First-principles data

1. BeCd4S5 (#82): hybrid DFT (HSE06) computed minimum direct band gap 2.59 eV, computed SOC-corrected band gap 2.57 eV, theoretical density 4.53 g/cc, E_compound − E_competing phases 31 meV atom⁻¹
2. LaLuO3 (Pnma): hybrid DFT (HSE06) computed minimum direct band gap 6.37 eV, computed SOC-corrected band gap 6.33 eV; vs observed: optical gap = 5.6 eV (at an unstated temperature, on a single crystal), optical gap = 5.6 eV (perovskite)
3. Ag2GeHgSe3Te (#8): r2SCANh computed minimum direct band gap 0.41 eV, theoretical density 6.39 g/cc, E_compound − E_competing phases 25 meV atom⁻¹
4. AgGaO4Si (#161): DFT (r2SCAN) computed minimum direct band gap 2.74 eV